| crystal | space group | case | method | result | measured |
|---|---|---|---|---|---|
| Hf2Zr2N3 | R3m | - | PET-OMAD-S (machine-learned potential) | elastic constant C44 73.31 GPa; Poisson's ratio (Hill average) 0.289; longitudinal speed of sound in a polycrystal 5.577 km/s; transverse speed of sound in a polycrystal 3.038 km/s; elastic Debye temperature 426.6 K | - |
| delta-TaN | Fm-3m | - | RPBE | volume 10.9 Å³ per atom | TaN (P6/mmm): volume 11.28 Å³/atom (diffraction) |
| GeSSe | P3m1 | - | PET-OMat-S+D3(BJ) (machine-learned potential) | elastic constant C44 7.35 GPa; Poisson's ratio (Hill average) 0.299 | - |
| TaZrCN | P4/mmm | +1.6% uniaxial strain along [001], other dimensions held | LDA | calculated band gap 0.00 eV | - |